DFT results

Calculations on NbCsCl$_6$ [R-3, No. 148] with HSE06 (remark: doubtful: two programs disagree under PBEsol) yield an average volume per atom of 32.6 Å^3/atom.
With AFQMC, we obtain for BeO [Fm-3m, No. 225] an average volume per atom of 6.0 Å^3/atom. In experiments on BeO (P63mc), the volume is 6.90 Å³/atom (diffraction).
Calculations on ordered Hf$_{0.5}$Zr$_{0.5}$N [R-3m, No. 166] with r²SCAN yield an average volume per atom of 11.8 Å^3/atom.
Calculations on Ni$_2$HfP$_2$ [P-3m1, No. 164] with r2SCAN+rVV10 yield an average volume per atom of 14.0 Å^3/atom.